According to GGA-PBE, Zr3HfSe8 (space group I-42m, no. 121) has a density of 6.151 g/cm^3, a mean distance to the closest neighbouring atom of 2.656 Å, a cell parameter a of 6.576 Å, a lattice parameter c of 13.54 Å and an average Se-site bond length (2 nearest neighbors) of 2.692 Å.

According to PBE+U, AlFeBi2O6 (space group P4/mmm, no. 123) (at a pressure of 12 GPa) has a D(E) averaged from about 0.2 eV below to about 0.2 eV above E_F of 0.046 states/eV per atom and a spin polarisation near the Fermi level of 31.87 %.

At the GGA-PBE level, SnPbSe2 (space group P4/mmm) shows a volume of 28.9 Å3/atom.

According to r²SCAN, Li4NH (space group I41/a) (+2% biaxial strain in the (100) plane) has a calculated direct gap E_g,dir of 2.769 eV.

According to MACE-MPA-0 (machine-learned potential), CaF2-type NiSi2 ((001) in-plane biaxial strain of +1.5%) (remark: without LO-TO splitting) has a top zone-centre optical mode of 282 cm^-1.

At the SevenNet-l3i5 (machine-learned potential) level, Ni9Fe2Mn (space group P-3m1, no. 164) ((0001) in-plane biaxial strain of +1.5%) shows a volume of 11.3 Å3/atom.

At the GGA-PBEsol level, MoNbTi2S8 (space group C2/m, no. 12) shows a D(E) averaged from about 0.4 eV below to about 0.4 eV above E_F of 0.477 states/eV per atom.

At the GGA-PBEsol level, NbCrRu2N4 (space group P3m1) shows a volume of 9.7 Å3/atom.

At the GGA-PBE level, Sn3Cu2Ag10Sb (space group Pm, no. 6) (-1.6% strain applied along the [010] axis) shows a D(E) averaged from about 0.4 eV below to about 0.4 eV above E_F of 0.257 states/eV per atom.

At the PET-MAD-S 1.6 (machine-learned potential) level, SnMgN2 (space group R3m, no. 160) shows a wavenumber of the lowest-lying optical phonon at the Brillouin zone centre (negative if imaginary) of 136.2 cm^-1.

At the GGA-PBE level, FeCo (space group Cmmm, no. 65) shows a net magnetic moment μ of 2.20 Bohr magnetons per atom. When FeCo (CuZn type, Pm-3m) is measured, the saturation moment per atom is 2.35 μB (0 K, ordered state).

According to PET-OMAD-S (machine-learned potential), ZnYPO (space group R-3m, no. 166) ((10-10) in-plane biaxial strain of -0.8%) has a volume of 15.8 Å3/atom.

According to r²SCAN+rVV10, HfSi2C2Sn (space group Imm2, no. 44) (keeping the GeSi2C2Sn lattice) has a D(E) averaged from about 0.2 eV below to about 0.2 eV above E_F of 0.206 states/eV per atom.

At the r²SCAN level, Mg2K2PSb (space group P3m1, no. 156) shows a calculated electronic band gap of 0.44 eV.

According to GGA-PBE, Mg3Cu2O5 (space group I4/mmm) has an incompressibility of 153 GPa.

According to PET-OMAD-S+D3(BJ) (machine-learned potential), Zr3HfO8 (space group Amm2, no. 38) has a volume of 10.8 Å3/atom.

According to PET-OMat-S (machine-learned potential), Sn2HfN4 (space group Pm, no. 6) has a volume of 16.6 Å3/atom.

According to GGA-PBE, SnHg2BaSe4 (space group I222, no. 23) has a formation energy per atom of -0.69 eV atom⁻¹.

According to rigid-ion Morse (force field), cubic TiSrO3 (at a pressure of 4.5 GPa) has a Voigt–Reuss–Hill shear modulus of 104.5 GPa, a polycrystalline Young's modulus (Hill) of 265.0 GPa, an elastic stiffness c11 of 288.8 GPa, an elastic stiffness c12 of 140.8 GPa, an elastic stiffness c44 of 131.7 GPa and a Poisson's ratio ν_H in the Hill approximation of 0.268. Experiment gives TiSrO3 (Pm-3m) at ambient pressure a shear modulus of 116.8 GPa, a Young's modulus of 285 GPa and a Poisson's ratio of 0.237. Experiment gives TiSrO3 (cubic perovskite, Pm-3m) at ambient pressure a C11 of 322 GPa (resonant ultrasound spectroscopy). Experiment gives TiSrO3 (cubic, Pm-3m) at ambient pressure a C12 of 100.64 GPa (single crystal, 298 K) and a C44 of 123 GPa (single crystal).

At the GGA-PBE level, Ti2NbNiSi8 (space group Pmm2) shows a formation energy per atom of -0.34 eV atom⁻¹.

According to r²SCAN, TaFePb2O6 (space group Fm-3m, no. 225) (at a pressure of 4 GPa) has a net magnetic moment μ of 0.50 Bohr magnetons per atom.

At the GGA-PBEsol level, Zn2CdOTe2 (space group Cm, no. 8) (remark: without LO-TO splitting) shows a top zone-centre optical mode of 465 cm^-1.

According to DFT-LDA, Cd2SSe (space group P4/nmm, no. 129) (remark: doubtful) has a D(E) averaged from about 0.2 eV below to about 0.2 eV above E_F of 0.145 states/eV per atom.

According to rigid-ion Morse (force field), Ba3Ti2ZrO9 (space group Cmmm) (-1.6% biaxial strain in the (001) plane) has a volume of 13.2 Å3/atom.